Computed values

TPSS run on indium antimonide finished: atomic volume = 35.9 A^3/atom [measured: volume 34.12 Å³/atom (diffraction)]
r²SCAN run on wurtz-stannite copper zinc silicon sulfide, under an applied pressure of 10 GPa (remark: without LO-TO splitting) finished: highest optical phonon frequency at Γ = 572 cm^-1
r²SCAN run on NaIn2I3 (No. 71), (010) biaxial strain, ε = -3% (remark: without LO-TO splitting) finished: highest optical phonon frequency at Γ = 155 cm^-1
PET-OMat-S (machine-learned potential) run on TaIrAl (No. 74) finished: atomic volume = 15.5 A^3/atom
PBEsol run on ScGa5N6 (Cm) finished: B0 = 178 GPa
r²SCAN run on hexagonal InGaO3 (No. 194), (11-20) biaxial strain, ε = +1.6% finished: wavenumber of the lowest-lying optical phonon at the Brillouin zone centre (negative if imaginary) = 83.50 cm^-1, isotropic average of the lattice thermal conductivity tensor at 300 K = 19.82 W/mK, lattice thermal conductivity perpendicular to the c axis at 300 K = 21.35 W/mK, c-axis component of the lattice thermal conductivity tensor at 300 K = 16.76 W/mK, directionally averaged lattice thermal conductivity at 300 K without isotope scattering = 19.91 W/mK
PBEsol run on Ti4PbGe (P-6m2) finished: atomic volume = 16.9 A^3/atom
HISS run on Cs2HSeI (No. 11) finished: computed band gap = 4.45 eV